First-principles data

| Compound | Symmetry | Case | Theory | Remark | Result | experimental value |
|---|---|---|---|---|---|---|
| WReSSe3 | - | sheet | DFT (PBEsol) | - | formation energy -0.43 eV/atom | - |
| CdSiSeTe2 | - | nanosheet, uniaxially strained in-plane by +1%, normal to a shortest lattice vector | DFT (PBEsol) | - | calculated E_gap 0.00 eV | - |
| BaPdCdGa2 | P4/nmm, #129 | - | MACE-MPA-0 (machine-learned potential) | without LO-TO splitting | ω_max(Γ) 159 cm^-1 | - |
| CoNi3B2 | Fmm2 | -2% uniaxial strain along [001] | PET-OMat-S (machine-learned potential) | - | atomic volume 8.6 A^3/atom | - |
| SnWO5 | Pmc21, #26 | -1% [001] uniaxial strain | r2SCAN meta-GGA | - | effective mass of electrons 1.50 mₑ | - |
| Ga3PAs2 | Pmm2, #25 | - | HSE06 hybrid DFT | doubtful: it includes the strain energy of another functional's geometry | total energy with respect to the Pmn21-ordered phase 0.632 meV per atom | - |
| LaPd2Sb2 | P4/nmm, #129 | - | DFT (PBE) | - | mean density of states in a window of roughly ±0.2 eV centred on EF 0.400 states/eV per atom | - |
| PdAg7 | Pmm2, #25 | - | PW91 | - | mean density of states in a window of roughly ±0.2 eV centred on EF 0.287 states/eV per atom | - |
| NiAs-type CrSb | P63/mmc | +2% uniaxial strain along [11-20], other dimensions held | r2SCAN meta-GGA | - | calculated E_gap 0.00 eV | unstrained CrSb (P63/mmc): band gap 0 eV (metallic, no gap) |
| MgZn2O3 | I-4m2, #119 | (001) plane strained biaxially by -2.4% | revPBE | - | elastic strain energy 4.966 meV per atom; half-trace of the in-plane stress tensor (compression negative) -2.625 GPa | - |
| NaCl-type barium telluride | - | - | RPBE | without LO-TO splitting | ω_max(Γ) 80 cm^-1 | - |
| lithium metasilicate | Cmc21, #36 | (001) plane strained biaxially by -3.6%, remaining dimensions unchanged | DFT (PBEsol) | doubtful: two programs disagree under PBEsol | elastic strain energy 18.18 meV per atom | - |
| LiAgCl2 | R-3m | - | PBE+D3 | - | calculated direct gap Eg,dir 3.007 eV | - |
| CoNiCu2 | Pmm2, #25 | +1.5% [001] uniaxial strain | DFT-LDA | - | mean density of states in a window of roughly ±0.2 eV centred on EF 1.110 states/eV per atom; average Fermi velocity 2.392 10⁵ m/s; electron spin polarization in an energy window around EF -64.41 %; maximum local spin moment 1.651 μB | - |
| SnVMoSe6 | P3m1 | - | r2SCAN+rVV10 | doubtful: it includes the strain energy of another functional's geometry | formation energy -0.51 eV/atom | - |
| WMoS3Se | P3m1, #156 | - | GFN1-xTB (tight binding) | - | harmonic mean of the directional hole effective masses 0.786 mₑ | - |